Computed values

crystal	symmetry	system	observed	method	remark	result
monoclinic Al13Os4	C2/m, no. 12	+1.5% uniaxial deformation along [100]	-	PET-OMat-S (machine-learned potential)	-	energy difference ΔE with respect to the unstrained lattice 2.025 meV atom⁻¹; uniaxial stress σ (positive in tension) 2.727 GPa
monoclinic AlW3Mo4	P2, no. 3	strained +3.6% in shear between [010] and [100]	-	r2SCAN	-	near-Fermi-level density of states (DOS, window half-width ≈ 0.2 eV) 0.515 states/eV per atom; energy difference ΔE with respect to the unstrained lattice 7.074 meV atom⁻¹; shear stress component 4.017 GPa
rhombohedral InAlNSb	R3m, no. 160	cell parameters taken from InGaNSb	-	SCAN	doubtful	average Fermi velocity 4.493 10⁵ m/s
orthorhombic Ta2VMoS8	Pmm2, no. 25	-	-	PBE+D3(BJ)	-	volume per atom 17.9 Å^3/atom
ordered AlTe0.25Se0.5S0.25	-	2D form, biaxial strain ε∥ = +1.5%	-	HSE06@PBE	doubtful	CBM depth below vacuum 3.68 eV
YScIn2Al2N6	P3m1	+1% uniaxial strain along [0001]	-	HSE06	-	calculated energy gap 2.52 eV
tetragonal BaPbNb2O6	P4/mmm, no. 123	-	-	SevenNet-0 (machine-learned potential)	-	C44 49.53 GPa
monoclinic Ge2Sb2Se5	Cm, no. 8	-	-	PET-MAD-S 1.6 (machine-learned potential)	-	volume per atom 27.0 Å^3/atom
hexagonal YNi4B	P6/mmm, no. 191	biaxially strained by +1.2% in the (10-10) plane	unstrained YNi4B (P6/mmm): band gap = 0 eV (a metal, no gap)	PBEsol	-	calculated energy gap 0.00 eV
NbHfSe2Te2	P2/m	-	-	rev-vdW-DF2	-	formation enthalpy -0.81 eV/atom
rhombohedral ordered HgSe0.25Te0.75	R3m, no. 160	+0.5% uniaxial deformation along [0001]	-	MACE-MPA-0+D3(BJ) (machine-learned potential)	-	energy difference ΔE with respect to the unstrained lattice 0.128 meV atom⁻¹; uniaxial stress σ (positive in tension) 0.243 GPa
cubic LiLaHfTiO6	F-43m, no. 216	-	-	r2SCAN	-	formation enthalpy -3.38 eV/atom
Hg2ZnTe3	I-4m2	-	-	Stillinger-Weber (force field)	-	lowest optical phonon frequency at Γ (imaginary shown as negative) 44.28 1/cm
FeSi-type ruthenium monosilicide	P213, no. 198	biaxially strained by +1.5% in the (001) plane	-	PBE	-	lowest optical phonon frequency at Γ (imaginary shown as negative) 155.2 1/cm
α-Al2O3	R-3c	at 3 GPa	-	PBEsol	-	volume strain εV -1.193 %
Cr2SiO4	Fddd	+1.5% uniaxial strain along [001]	-	LDA	-	largest on-site spin moment 3.508 Bohr magnetons
tetragonal Sc2PBr	P4/mmm, no. 123	-	-	PBEsol	doubtful	near-Fermi-level density of states (DOS, window half-width ≈ 0.4 eV) 0.909 states/eV per atom
WMoS4	P-6m2	+1% uniaxial strain along [1-100]	-	PET-MAD-S 1.6+D3(BJ) (machine-learned potential)	-	volume per atom 18.0 Å^3/atom
trigonal TiCoNiSi6	P3m1, no. 156	at a pressure of 2.5 GPa	-	PBE	-	unit-cell parameter a 3.670 Å; lattice constant c 10.80 Å; density ρ 4.403 g cm⁻³; mean nearest-neighbour distance 2.325 Å; minimum first-shell coordination distance d_min of Ti 2.593 Å; distance from titanium to the furthest atom in its first coordination sphere 2.827 Å
CaIrO3-type Ga2O3	Cmcm	-	Ga2O3 (C2/m): volume = 10.44 Å³/atom (273 K, diffraction)	GFN1-xTB (tight binding)	-	volume per atom 10.3 Å^3/atom
tetragonal ordered HgSe0.8Te0.2	I-4m2, no. 119	-	-	optB88-vdW	-	formation enthalpy -0.14 eV/atom
monoclinic copper diphosphide (CuP2)	P21/c, no. 14	+0.8% uniaxial deformation along [010]	CuP2 (monoclinic, P21/c): electronic permittivity = 10.5 (film, 300 K, spectroscopic ellipsometry)	PBEsol	doubtful	average ε∞ 17.45; mean long-wavelength refractive index 4.177
cubic perovskite BaMoO3	Pm-3m, no. 221	-	-	WC	-	volume per atom 13.0 Å^3/atom
orthorhombic Lu2Mn3B2P4	Cmmm, no. 65	-	-	PBE	-	formation enthalpy -0.53 eV/atom